Simulation summary

BaS (P6_3/mmc) was studied in PET-OMat-S (machine-learned potential), where its volume equals 33.1 Å³ per atom. Experiment gives BaS (Fm-3m) a volume of 32.58 Å³/atom (diffraction).
RhCu5 (P2/m) was studied in r2SCAN+D3(BJ)-ATM, where its volume equals 11.8 Å³ per atom.